First-principles data

| Crystal | Space group | System | experimental value | Functional | Remark | Result |
|---|---|---|---|---|---|---|
| Al₂CuTi | P4/mmm, No. 123 | - | - | MACE-MPA-0 (machine-learned potential) | - | incompressibility 127 GPa |
| zinc-blende aluminium phosphide | - | - | - | GFN1-xTB (tight binding) | - | atomic volume 21.5 Å³ per atom |
| Bi₂Cs | Fd3̄m, No. 227 | - | - | PBEsol | - | incompressibility 33 GPa |
| zinc-blende AlAs | F-43m | +1.6% uniaxial strain along [001] | unstrained AlAs (zincblende, F-43m): density = 3.76 g/cm³ | PBEsol | - | theoretical density 3.672 g/cc; average nearest-neighbour interatomic distance 2.465 Å; minimum distance from As to its nearest neighbors 2.465 Å; longest As–neighbour distance in the first coordination sphere 2.465 Å; average transverse strain -0.525 % |
| MgRu₂ | Fd3̄m, No. 227 | - | - | MACE-MPA-0 (machine-learned potential) | - | Hill shear modulus 45.86 GPa; Young's modulus E in the Hill approximation 126.0 GPa; elastic modulus C11 209.3 GPa; elastic modulus C12 144.8 GPa; elastic modulus C44 58.08 GPa; ν_VRH 0.374 |
| platinum (Pt) | - | - | a = 3.92 Å (cubic), density = 21450 kg/m³ (cubic, 293 K) | PBEsol | - | lattice constant a 3.918 Å; theoretical density 21.54 g/cc; average nearest-neighbour interatomic distance 2.771 Å; minimum distance from Pt to its nearest neighbors 2.771 Å; longest Pt–neighbour distance in the first coordination sphere 2.771 Å |
| AsCMoTa | P3m1, No. 156 | - | - | AM05 | - | density of states N(E) averaged over approximately E_F ± 0.2 eV 0.378 states/eV per atom; avg. Fermi velocity v_F 3.218 10⁵ m/s |
| HfN₂Ta | P6̄m2, No. 187 | - | - | LDA | - | atomic volume 10.6 Å³ per atom |
| Al₂Si₂Sr | P3̄m1, No. 164 | - | bulk modulus = 64 GPa (alpha, trigonal CaAl2Si2-type, powder, 300 K, high-pressure synchrotron XRPD) | PET-OMAD-S (machine-learned potential) | - | incompressibility 58 GPa |
| Li₂NaSb | Fm3̄m, No. 225 | - | - | r²SCAN0 | - | computed energy band gap 2.27 eV |
| CdS₂Zn | P4̄m2, No. 115 | - | - | HSE06@PBE | - | computed minimum direct band gap 2.423 eV |
| AlTaC2 | R-3m | - | - | r²SCAN | - | ρ(300 K) 27.9 uOhm cm |
| RbS₂Y | R3̄m, No. 166 | - | - | PET-OMAD-S (machine-learned potential) | - | incompressibility 44 GPa |
| rock-salt KCl | Fm-3m | - | band gap = 8.5 eV (NaCl structure, approximate value) | HSE06@PBE | - | computed minimum direct band gap 6.545 eV |
| CSiVZr | P4/mmm, No. 123 | - | - | MACE-MPA-0 (machine-learned potential) | - | elastic modulus C44 30.38 GPa; ν_VRH 0.278; longitudinal acoustic velocity (polycrystalline average) 6.210 km s⁻¹; transverse sound velocity v_t of the polycrystalline aggregate 3.442 km s⁻¹; elastic Debye temperature θ_D 474.4 K |
| w-boron nitride | P6₃mc, No. 186 | [11̄00], [0001] shear strain component = +4.5% | - | PET-OMAD-S (machine-learned potential) | - | E_strained − E_unstrained 11.40 meV per atom; shearing stress (τ) 13.77 GPa |
| In₃La | Pm3̄m, No. 221 | [110] axis strained uniaxially by +1.5% | unstrained In3La (AuCu3 type, Pm-3m): resistivity = 15.7 μΩ cm (single crystal, 300 K, four-probe dc) | PBEsol | - | ρ(300 K) 16.5 uOhm cm |
| C₂NbTi | P4/mmm, No. 123 | - | - | revTPSS | - | atomic volume 10.7 Å³ per atom |
| β-trilithium antimonide | - | [110] axis strained uniaxially by +0.8% | - | PBEsol | - | incompressibility 33 GPa |
| GeSiC2 | P-4m2 | - | - | GFN1-xTB (tight binding) | - | conduction-band effective mass 0.38 m0 |
| C₂SiTi | P4̄m2, No. 115 | - | - | rSCAN | - | hole conductivity effective mass (directional harmonic mean) 1.229 m0 |
| NaCl-type sodium bromide | - | -1.5% biaxial (110) strain at constant perpendicular cell length | - | WC | - | conduction-band effective mass 0.31 m0 |
| antifluorite dipotassium selenide | - | - | - | GW (G0W0@PBE) | - | computed minimum direct band gap 3.952 eV |
| YGa2 | P6/mmm | at 4 GPa | YGa2 (P6/mmm) at ambient pressure: volume = 21.10 Å³/atom (diffraction) | PBEsol | - | atomic volume 19.2 Å³ per atom |
| C₂Ta₃V | P3m1, No. 156 | - | - | PBEsol | - | ν_VRH 0.273; longitudinal acoustic velocity (polycrystalline average) 5.796 km s⁻¹; transverse sound velocity v_t of the polycrystalline aggregate 3.241 km s⁻¹; elastic Debye temperature θ_D 457.8 K |
| BGaP₂ | R3m, No. 160 | - | - | PBEsol | doubtful | ⟨ε_∞⟩ 10.67; long-wavelength index of refraction (isotropic average) 3.267 |
| CoTe | P63/mmc | - | - | PBEsol | - | atomic volume 16.7 Å³ per atom |
| zinc-blende BP | F-43m | at 10 GPa | BP (zinc blende, F-43m) at ambient pressure: highest zone-centre phonon = 794 cm⁻¹ (300 K, Raman scattering) | PET-OMAD-S (machine-learned potential) | without LO-TO splitting | maximum zone-center phonon frequency (no LO-TO splitting) 841 cm-1 |
| AlB2-type lutetium diboride | - | - | - | PET-OMAD-S (machine-learned potential) | without LO-TO splitting | maximum zone-center phonon frequency (no LO-TO splitting) 713 cm-1 |
| rock-salt strontium monotelluride | Fm3̄m, No. 225 | - | - | PBEsol on HSE06 bands+SOC | - | direction-averaged μ_e at 300 K 70.03 cm²/Vs; hole mobility at 300 K averaged over x, y and z 52.67 cm²/Vs |
| rock-salt AgBr | Fm-3m | - | shear modulus = 8.7 GPa (treated as isotropic solid), Young's modulus = 24.7 GPa, C11 = 56.3 GPa (cubic, single crystal, 298 K), C12 = 32.8 GPa (rock salt, single crystal), C44 = 7.28 GPa (rock salt, single crystal), Poisson's ratio = 0.399 | PBEsol | - | Hill shear modulus 10.56 GPa; Young's modulus E in the Hill approximation 29.71 GPa; elastic modulus C11 78.26 GPa; elastic modulus C12 39.82 GPa; elastic modulus C44 6.91 GPa; ν_VRH 0.406 |
| antifluorite dirubidium selenide | Fm3̄m, No. 225 | -1.2% isotropic strain within the (001) plane | - | PBE | doubtful | hole conductivity effective mass (directional harmonic mean) 2.497 m0 |